First-principles data

formula & space group & system & lab value & method & result \\
\hline
hexagonal MgZnSe$_{2}$ & P6$_{3}$mc, No. 186 & (10$\bar{1}$0) surface plane, d$_{slab}$ = 10.8 Å & - & HSE06@PBE & calculated direct gap E$_{g}$,dir 2.657 eV \\
orthorhombic Sn$_{3}$Sb$_{2}$As & Immm, No. 71 & - & - & DFT (PBE) & N(E) within ~0.4 eV of E$_{F}$ 0.486 states/eV per atom; direction-averaged Drude plasma frequency 7.712 eV; direction-averaged ρλ 10.39 10⁻¹⁶ Ω m²; mixing enthalpy with respect to Fm$\bar{3}$m SnAs and Fm$\bar{3}$m SnSb 13.07 meV per atom \\
NaCl-type rubidium hydride & - & - & optical gap = 4.91 eV (at an unstated temperature, by optical transmission) & DFT (PBEsol) & calculated width of the largest electronic gap close to E$_{F}$ 2.683 eV; calculated energy gap between occupied and unoccupied states 2.683 eV \\
CsCl-type MgRh & - & (1 1 0) surface plane, d$_{slab}$ = 4.4 Å & - & DFT (PBE) & average nearest-neighbor distance 2.657 Å; z$_{max}$ − z$_{min}$ of the slab's atomic positions 2.867 Å; shortest nearest-neighbor distance 2.646 Å \\